Calculated properties

| compound | space group | system | functional | result | lab value |
|---|---|---|---|---|---|
| Cs2TaOF5 | I4mm | - | r2SCAN+D3(BJ)-ATM | calculated smallest direct gap 5.690 eV | - |
| LiCsGeF6 | P312 | (0001) biaxial strain, ε = -1.5% | r2SCAN+rVV10 | calculated smallest direct gap 7.222 eV | - |
| zircon-type hafnium(IV) silicate | - | (100) biaxial strain, ε = -1% | RS-DDH | calculated smallest direct gap 8.582 eV | - |
| hexagonal boron nitride | - | - | DD-r2SCANH | calculated smallest direct gap 7.259 eV | BN (hexagonal (h-BN), P63/mmc): smallest direct gap = 6.45 eV (film, doped, 300 K, photocurrent excitation spectroscopy) |
| tetragonal barium dioxide | - | +1.5% strain applied along the [001] axis | HSE06 | calculated smallest direct gap 3.805 eV | - |
| coesite (SiO2) | C2/c | -1.2% biaxial strain in the (100) plane | DD-r2SCANH | calculated smallest direct gap 10.59 eV | unstrained SiO2 (P42/mnm): optical gap = 8.75 eV (single crystal, 290 K, optical absorption threshold) |
| GaCuSTe | I2_12_12_1 | - | HSE06 | calculated smallest direct gap 1.322 eV | - |
| Hg4PbS5 | Imm2 | - | LDA | calculated smallest direct gap 0.821 eV | - |
| ordered ZnGa1.5Al0.5O4 | R-3m | (0001)-plane biaxial strain: +3%, cell clamped out of plane | HSE06 | calculated smallest direct gap 4.254 eV | - |
| Ba5Ta4O15 | P-3m1 | +1.6% uniaxial strain along [1-100], other dimensions held | HSE06 | calculated smallest direct gap 4.650 eV; energy relative to the unstrained cell 2.726 meV/atom; uniaxial stress, positive in tension 3.710 GPa | - |
| TlGaF4 | P4/mmm | on the lattice of CsGaF4 | DD-RSH-CAM | calculated smallest direct gap 7.748 eV | - |
| TiSr2GeO6 | C2/m | with the lattice vectors of Sr2TiSnO6 | HSE06 | calculated smallest direct gap 3.913 eV | - |
| ordered Ge0.25Si0.75 | P3m1 | - | B1WC | calculated smallest direct gap 1.479 eV | - |
| rutile SnO2 | P42/mnm | +1.5% biaxial strain in the (100) plane, other dimensions held | GW (G₀W₀@PBEsol) | calculated smallest direct gap 2.057 eV | SnO2 (P42/mnm): band gap = 3.6 eV (n-type) |
| chalcopyrite zinc silicon diarsenide | - | at 6 gigapascals | GW (G₀W₀@r2SCAN) | calculated smallest direct gap 1.546 eV | ZnSiAs2 (I-42d) at ambient pressure: smallest direct gap = 2.12 eV (300 K, reflectance spectra) |
| K2RbH2F | I4/mmm | (001)-plane biaxial strain: +1.5%, cell clamped out of plane | LAK | calculated smallest direct gap 4.266 eV | - |
| LaInF4 | C2/c | - | HSE06 | calculated smallest direct gap 4.051 eV | - |
| AuRbSe | Cmcm | - | MS2 | calculated smallest direct gap 2.317 eV | - |
| RbMg4SbBi2 | P4/mmm | - | r2SCAN+D3(BJ)-ATM | calculated smallest direct gap 1.179 eV | - |
| gold sesquioxide | Fdd2 | - | PBEsol0 | calculated smallest direct gap 3.618 eV | - |
| ordered Cd0.4Zn0.6S0.8Se0.2 | I-4m2 | with the lattice vectors of Mg2Zn3S4Se | AM05 | calculated smallest direct gap 1.417 eV | - |
| LaYO4 | Cm | - | r2SCAN0 | calculated smallest direct gap 6.827 eV | - |
| PtCs2Cl2Br2 | Pmm2 | (001)-plane biaxial strain: -3%, cell clamped out of plane | r2SCAN | calculated smallest direct gap 2.132 eV | - |
| ZnSiPSb | I212121 | on the lattice of ZnSiPAs | ωB97X | calculated smallest direct gap 5.023 eV | - |